Computed values

| Formula | Symmetry | System | Theory | Atomic volume [Å³/atom] | measured |
|---|---|---|---|---|---|
| NbIr intermetallic | No. 123 | -2.4% biaxial strain in the (100) plane | vdW-DF3-opt2 | 15.4 | unstrained NbIr (P4/mmm): volume = 15.67 Å³/atom (diffraction) |